Simulation summary

compound, space group, case, lab value, functional, remark, result
Cs2InBiBrCl5, "I4mm, no. 107", -1.5% strain applied along the [001] axis, -, PBE, -, ⟨ε_⊥⟩ 0.164 %
Hg3SSeTe, "P3m1, no. 156", -, -, Stillinger-Weber (force field), -, lowest zone-center optical phonon frequency (negative if imaginary) 21.20 1/cm
ZnO, P42/mnm, -, ZnO (P63mc): band gap = 3.2 eV (300 K), HSE06@PBE, -, theoretical lowest direct band-gap energy E_dir 2.545 eV
Rb2FCl, "P4/mmm, no. 123", -, -, LDA, -, heat of formation -2.4 eV atom⁻¹
WMoSe4, -, "2D sheet, uniaxial strain of +2.25% parallel to the shortest primitive vector, no Poisson relaxation", -, GFN1-xTB (tight binding), -, orientationally averaged effective hole mass (harmonic average) 0.950 m₀; energy relative to the unstrained structure 4.418 meV per atom; uniaxial stress as force per unit width (positive for tension) 1.915 N/m
PbGeC2, "P-4m2, no. 115", +2% strain applied along the [110] axis, -, PBE+D3, without LO-TO splitting, highest optical phonon frequency at Γ 609 1/cm
PbSnSTe, R3m, -, -, PET-OMAD-S (machine-learned potential), -, volume per atom 28 Å3/atom
Sr2ScNbO6, Amm2, -, -, PBEsol, -, G_VRH 69.13 GPa; Young's modulus (Voigt–Reuss–Hill average) 178.1 GPa; Poisson's ratio from the Hill-averaged bulk and shear moduli 0.288; polycrystalline P-wave velocity 6.733 km s⁻¹; isotropic aggregate V_S 3.673 km s⁻¹
Ga2PAs, "Cm, no. 8", -, -, r²SCAN, -, electron effective mass 0.08 m₀
FeAuSi2, "Pmn2_1, no. 31", -, -, PBE, -, total magnetic moment per atom 0.2 Bohr magnetons per atom
TaMoC2, "P4/mmm, no. 123", -, -, MACE-MPA-0 (machine-learned potential), -, bulk modulus B 383 GPa
In2GaSb3, "P3m1, no. 156", -, -, PBE, -, elastic modulus C44 18.64 GPa; Poisson's ratio from the Hill-averaged bulk and shear moduli 0.276; Vickers hardness H_V from an empirical formula 3.068 GPa; polycrystalline P-wave velocity 3.502 km s⁻¹; isotropic aggregate V_S 1.949 km s⁻¹; Debye temperature from elastic wave velocities 198.7 K
MnCoPd2, "Pmmm, no. 47", -0.5% strain applied along the [001] axis, -, WC, -, theoretical band gap 0.0 eV
RuCoNi2Si8, "R3m, no. 160", at p = 6 GPa, -, PW91, -, volume per atom 13 Å3/atom
Mn2GaAl2Ge, P4mm, +0.8% biaxial strain in the (001) plane, -, PBE, -, ε_zz (z normal to the (001) plane) -0.432 %
PtNi3AuZn3, "P-4m2, no. 115", -, -, PBEsol, doubtful: it includes the strain energy of another functional's geometry, heat of formation -0.2 eV atom⁻¹
AuBiCl4, "C2/m, no. 12", -, -, PBEsol, doubtful, orientationally averaged effective hole mass (harmonic average) 1.721 m₀
InGaAlAs3, P3m1, -, -, GFN1-xTB (tight binding), -, volume per atom 24 Å3/atom
Na2La2Sb2O, "Imm2, no. 44", -, -, MACE-MPA-0 (machine-learned potential), -, volume per atom 27 Å3/atom
Cu2O (cuprous oxide), "Pn-3m, no. 224", -, volume = 12.97 Å³/atom (diffraction), rigid-ion Morse (force field), -, volume per atom 13 Å3/atom
MoSTe, -, "sheet, +2% uniaxial strain along a shortest lattice vector, other dimensions held", -, LDA (VWN), -, electron effective mass 0.61 m₀
MoCr3O8, P2/m, "-2.4% uniaxial strain along [001], other dimensions held", -, LAK, -, total magnetic moment per atom 0.6 Bohr magnetons per atom
TiNbAlC, "P-6m2, no. 187", "biaxial ε_∥ = -0.8%, (0001) plane", -, LDA, -, volume per atom 14 Å3/atom
VFe2, "P-3m1, no. 164", -, -, RPBE, -, DOS at the Fermi level 1.204 states/eV per atom; Fermi-surface average of v_F 2.929 10⁵ m/s; DOS spin polarization near E_F 1.95 %; maximum local spin moment 1.200 Bohr magnetons